DFT results

CdZnTe₂ (space group P-4m2) | PET-OMAD-S (machine-learned potential) | elastic constant C44: 24.39 GPa | Poisson's ratio (Hill average): 0.314 | longitudinal speed of sound in a polycrystal: 3.389 km/s | transverse speed of sound in a polycrystal: 1.765 km/s | elastic Debye temperature: 187.1 K
Ti₂MoHfN₄ (space group P4mm) | SevenNet-0 (machine-learned potential) | elastic constant C44: 46.07 GPa | Poisson's ratio (Hill average): 0.356 | longitudinal speed of sound in a polycrystal: 6.617 km/s | transverse speed of sound in a polycrystal: 3.130 km/s | elastic Debye temperature: 482.0 K
bcc Li, at 3 GPa | DFT-PBEsol | elastic constant C44: 12.43 GPa | Poisson's ratio (Hill average): 0.411 [measured: Li (Im-3m) at ambient pressure: C44 = 10.8 GPa (single crystal); Li (bcc, Im-3m) at ambient pressure: Poisson's ratio = 0.36 (298 K)]
HfZr₂C (space group P6₃/mmc) | PET-OMat-S (machine-learned potential) | elastic constant C44: 42.08 GPa | Poisson's ratio (Hill average): 0.276 | longitudinal speed of sound in a polycrystal: 4.774 km/s | transverse speed of sound in a polycrystal: 2.655 km/s | elastic Debye temperature: 332.9 K
MgCdSe₂ (space group R3m) | PET-OMAD-S (machine-learned potential) | elastic constant C44: 11.75 GPa | Poisson's ratio (Hill average): 0.377 | longitudinal speed of sound in a polycrystal: 3.853 km/s | transverse speed of sound in a polycrystal: 1.712 km/s | elastic Debye temperature: 191.4 K
NiAs-type BiPt | PET-OMAD-S (machine-learned potential) | elastic constant C44: 30.40 GPa | Poisson's ratio (Hill average): 0.371 | longitudinal speed of sound in a polycrystal: 3.197 km/s | transverse speed of sound in a polycrystal: 1.449 km/s | elastic Debye temperature: 172.1 K [measured: Debye temperature = 158 K (from the low-temperature heat capacity, on a single crystal)]
HfSiC2 (space group P3m1) | SevenNet-0 (machine-learned potential) | elastic constant C44: 56.10 GPa | Poisson's ratio (Hill average): 0.342 | longitudinal speed of sound in a polycrystal: 6.237 km/s | transverse speed of sound in a polycrystal: 3.059 km/s | elastic Debye temperature: 436.1 K
CsCl-type LaMg | DFT-r2SCAN | elastic constant C44: 37.08 GPa | Drude plasma energy (mean over directions): 3.567 eV | resistivity times mean free path, ρλ (mean over directions): 15.98 10⁻¹⁶ Ω m² | Poisson's ratio (Hill average): 0.252
LiRhIn2 (space group Fm-3m) | DFT (LDA) | elastic constant C44: 77.28 GPa | Poisson's ratio (Hill average): 0.331 | longitudinal speed of sound in a polycrystal: 4.484 km/s | transverse speed of sound in a polycrystal: 2.252 km/s | elastic Debye temperature: 298.9 K
ZnSiN₂ (space group R3m) | SevenNet-l3i5+D3(BJ) (machine-learned potential) | elastic constant C44: 70.03 GPa | Poisson's ratio (Hill average): 0.310 | longitudinal speed of sound in a polycrystal: 8.033 km/s | transverse speed of sound in a polycrystal: 4.216 km/s | elastic Debye temperature: 641.6 K
Ru₃Al₂Ti (space group P4/mmm) | PET-OMAD-S (machine-learned potential) | elastic constant C44: 98.13 GPa | Poisson's ratio (Hill average): 0.288 | longitudinal speed of sound in a polycrystal: 6.379 km/s | transverse speed of sound in a polycrystal: 3.482 km/s | elastic Debye temperature: 486.1 K
GaB₂N₂P (space group P3m1) | MACE-MPA-0 (machine-learned potential) | elastic constant C44: 98.37 GPa | Poisson's ratio (Hill average): 0.312 | Vickers hardness (empirical estimate): 11.87 GPa | longitudinal speed of sound in a polycrystal: 8.245 km/s | transverse speed of sound in a polycrystal: 4.309 km/s | elastic Debye temperature: 670.0 K
TiWCuAl (space group F-43m) | DFT-PBEsol | elastic constant C44: 66.82 GPa | Drude plasma energy (mean over directions): 2.527 eV | resistivity times mean free path, ρλ (mean over directions): 18.36 10⁻¹⁶ Ω m² | Poisson's ratio (Hill average): 0.381 | longitudinal speed of sound in a polycrystal: 4.881 km/s | transverse speed of sound in a polycrystal: 2.140 km/s
HgZn2S2Te (space group P3m1) | PET-OMAD-S (machine-learned potential) | elastic constant C44: 18.41 GPa | Poisson's ratio (Hill average): 0.341 | longitudinal speed of sound in a polycrystal: 3.802 km/s | transverse speed of sound in a polycrystal: 1.866 km/s | elastic Debye temperature: 216.1 K
Al₅AgMoW (space group P4/mmm) | DFT-r2SCAN | elastic constant C44: 101.2 GPa | Poisson's ratio (Hill average): 0.238 | longitudinal speed of sound in a polycrystal: 6.397 km/s | transverse speed of sound in a polycrystal: 3.750 km/s | elastic Debye temperature: 498.9 K
L12 PbPt₃ (space group Pm-3m) | DFT (LDA) | elastic constant C44: 66.61 GPa | Poisson's ratio (Hill average): 0.387 | longitudinal speed of sound in a polycrystal: 3.852 km/s | transverse speed of sound in a polycrystal: 1.653 km/s | elastic Debye temperature: 218.1 K
Re₂TaTi (space group P4mm) | PET-OMat-S (machine-learned potential) | elastic constant C44: 110.9 GPa | Poisson's ratio (Hill average): 0.309 | longitudinal speed of sound in a polycrystal: 4.941 km/s | transverse speed of sound in a polycrystal: 2.596 km/s | elastic Debye temperature: 343.5 K
chalcopyrite AlCuTe₂ | DFT-PBEsol | elastic constant C44: 34.13 GPa | highest zone-centre vibration of the computed cell: 315.4 cm⁻¹ | Poisson's ratio (Hill average): 0.308 | longitudinal speed of sound in a polycrystal: 4.142 km/s | transverse speed of sound in a polycrystal: 2.180 km/s | elastic Debye temperature: 242.2 K [measured: Debye temperature = 303 K (chalcopyrite)]
MoWGe (space group R3m) | PET-OMat-S (machine-learned potential) | elastic constant C44: 55.54 GPa | Poisson's ratio (Hill average): 0.326 | longitudinal speed of sound in a polycrystal: 4.493 km/s | transverse speed of sound in a polycrystal: 2.281 km/s | elastic Debye temperature: 302.0 K
Ru₃WTi₂ (space group P4/mmm) | PET-OMat-S (machine-learned potential) | elastic constant C44: 110.8 GPa | Poisson's ratio (Hill average): 0.302 | longitudinal speed of sound in a polycrystal: 5.878 km/s | transverse speed of sound in a polycrystal: 3.129 km/s | elastic Debye temperature: 424.6 K
TiVCN (space group P3m1) | MACE-MPA-0 (machine-learned potential) | elastic constant C44: 115.3 GPa | Poisson's ratio (Hill average): 0.275 | longitudinal speed of sound in a polycrystal: 9.143 km/s | transverse speed of sound in a polycrystal: 5.095 km/s | elastic Debye temperature: 805.5 K
Nb₃W (space group P4/mmm) | MACE-MPA-0 (machine-learned potential) | elastic constant C44: 7.31 GPa | Poisson's ratio (Hill average): 0.433 | longitudinal speed of sound in a polycrystal: 4.741 km/s | transverse speed of sound in a polycrystal: 1.627 km/s | elastic Debye temperature: 211.2 K
LiPF6 (space group R-3) | PET-OMAD-S (machine-learned potential) | elastic constant C44: 18.83 GPa | Poisson's ratio (Hill average): 0.140 | longitudinal speed of sound in a polycrystal: 3.814 km/s | transverse speed of sound in a polycrystal: 2.469 km/s | elastic Debye temperature: 358.9 K
zincblende ZnTe, at 0.5 GPa | DFT-PBEsol | elastic constant C44: 32.77 GPa | Poisson's ratio (Hill average): 0.301 | longitudinal speed of sound in a polycrystal: 3.845 km/s | transverse speed of sound in a polycrystal: 2.052 km/s | elastic Debye temperature: 225.7 K [measured: ZnTe (F-43m) at ambient pressure: C44 = 31.2 GPa (300 K), Poisson's ratio = 0.3, longitudinal speed of sound = 3.8 km/s (298 K); ZnTe (cubic, F-43m) at ambient pressure: Debye temperature = 225 K (single crystal)]